DFT results

orthorhombic Ca2NiAg [Cmcm, orthorhombic] by r2SCAN → average volume per atom 24 Å3/atom
monoclinic W7Ge3 [P2_1/m, monoclinic] by r2SCAN → average volume per atom 18 Å3/atom
rhombohedral Be4SnS4 [R-3m, rhombohedral] by r2SCAN+rVV10 → average volume per atom 16 Å3/atom
rhombohedral Al2C [R-3m, rhombohedral] by r2SCAN → average volume per atom 13 Å3/atom
rhombohedral Nb4CrMn2Be6 [R-3m, rhombohedral] by r2SCAN → average volume per atom 13 Å3/atom
KFe4N4 [Cmmm] by r2SCAN → average volume per atom 16 Å3/atom
NiMo3Te4 [P1] by r2SCAN+rVV10 → average volume per atom 23 Å3/atom
rhombohedral Hf2MoO7 [R3m, rhombohedral] by r2SCAN+rVV10 → average volume per atom 15 Å3/atom
tetragonal Rb4AgCuTiF12 [I4_1md, tetragonal] by r2SCAN+U → average volume per atom 17 Å3/atom
monoclinic Li6Ir2O7 [C2/m, monoclinic] by r2SCAN → average volume per atom 11 Å3/atom
Ag3Sb [I4/mmm] by r2SCAN+rVV10 → average volume per atom 19 Å3/atom; vs experiment: Ag3Sb (Pmm2): volume 18.93 Å³/atom (diffraction)
trigonal Ti4W2N7 [P-3m1, trigonal], NM calculation by r2SCAN → average volume per atom 10 Å3/atom
orthorhombic MnCoRu6 [Pmm2, orthorhombic] by r2SCAN → average volume per atom 13 Å3/atom
MnP-type NiSi [Pnma] by r2SCAN → average volume per atom 12 Å3/atom; vs experiment: volume 12.09 Å³/atom (diffraction)
trigonal ZnAl2SiO6 [P-31m, trigonal] by r2SCAN → average volume per atom 10 Å3/atom
monoclinic CaLaMgNbO6 [P2_1, monoclinic] by r2SCAN+U → average volume per atom 12 Å3/atom